DFT results

Within BEEF-vdW, daubréelite (FeCr$_{2}$S$_{4}$) is found to have a Fe spin moment of 3.10 μB and a Cr spin moment of 2.69 μB. Experiment gives FeCr2S4 (Fd-3m) an ordered moment of 3.69 μB (for Fe, at 4 K, by neutron diffraction, on a powder) and an ordered moment of 2.64 μB (cubic spinel, for Cr, 4 K, neutron powder diffraction). Within GGA-PBE, ZrAu$_{2}$ (I4/mmm) is found to have an average volume per atom of 19.1 Å³ per atom. Within SCAN, Ba$_{2}$BiInS$_{5}$ (Cmc2$_{1}$) is found to have an average volume per atom of 27.6 Å³ per atom. In the lab, Ba2BiInS5 (Cmc21) shows a volume of 27.36 Å³/atom (293 K, diffraction). MgB4 (Pnma) was studied in rVV10, where its unit-cell edge length a equals 5.537 Å, its lattice parameter b equals 4.400 Å and its c lattice constant equals 7.352 Å. When MgB4 (Pnma) is measured, a = 5.464, b = 4.428, c = 7.472 Å (diffraction, on the paper's own axes). Within GGA-PBEsol, Ni3Si (Pm-3m) is found to have a magnetization M of 0.00 μ_B/atom. Within r²SCAN+rVV10, Sr3Cr2O8 (R-3m) is found to have an E$_{form}$ of -2.76 eV/atom. diamond cubic Si was studied in LAK, where its elastic stiffness constant C$_{33}$ equals 175 GPa, its elastic stiffness constant C$_{44}$ equals 88.6 GPa and its elastic stiffness constant C$_{66}$ equals 88.6 GPa. Experiment gives it a C33 of 165.7 GPa (single crystal, literature standard; sample axes, axes 1 and 2 not cube axes) and a C44 of 79 GPa (diamond, single crystal, 298 K, p-type, 160 ohm cm, Debye-Sears effect). Within r²SCAN0, zinc-blende SiC is found to have an E$_{form}$ of -0.34 eV/atom. In experiments on SiC (F-43m), the formation enthalpy is -65.3 kJ/mol, or -0.338 eV/atom (cubic, beta, 298.15 K).